Simulation summary

Ba3InO4F in I4/mcm by DD-r²SCANH → calculated E_gap 6.0 eV
seleninyl fluoride in P1, P = 1 GPa by HSE06+D3(BJ) → volume 16 A^3/atom; vs expt.: SeOF2 (Pca21) at ambient pressure: volume 16.44 Å³/atom (diffraction)
CaSc2AlO in P4/mmm by HSE06 → lowest q = 0 optical phonon frequency ν_opt (minus sign if imaginary) 160.7 cm^-1
InNi2Sn in P4/mmm, on the lattice of PdNi2Sn by PBEsol → ⟨ρλ⟩ (orientational average) 9.456 10⁻¹⁶ Ω m², in-plane ρλ product 9.538 10⁻¹⁶ Ω m², product of resistivity and electron mean free path along the c direction 9.297 10⁻¹⁶ Ω m²
Zr3RhGa5 in P-62m by PET-OMat-S (machine-learned potential) → lowest q = 0 optical phonon frequency ν_opt (minus sign if imaginary) 107.9 cm^-1
CuIn2BiSe2 in I-4m2 by PBEsol → elastic stiffness constant C44 17.36 GPa, Voigt-Reuss-Hill Poisson ratio ν_VRH 0.366, longitudinal wave speed c_L in a polycrystal 3.285 km/s, transverse acoustic velocity v_T in polycrystalline form 1.509 km/s, Debye temperature Θ_D from the average sound velocity 166.2 K
SrAu2Zn2 in Fmmm by HSEsol → calculated E_gap 0.0 eV
Ba2IBr3 in P-4m2 by MACE-MPA-0 (machine-learned potential) → formation energy per atom -2.3 eV/atom